DFT results

Compound, Symmetry, Functional, Mean atomic volume [Å3/atom], experiment
grossite (Al4CaO7), -, r2SCAN meta-GGA, 12.4, volume = 12.32 Å³/atom (diffraction)
hexagonal ZnS, "P63mc, hexagonal", r2SCAN meta-GGA, 19.6, "volume = 19.78 Å³/atom (16-layer polytype, diffraction)"
Ag2AlBSe4, I-4, r2SCAN+rVV10, 21.6, -
monoclinic Ga4Cu2O7, "C2/m, monoclinic", r2SCAN+U, 10.9, -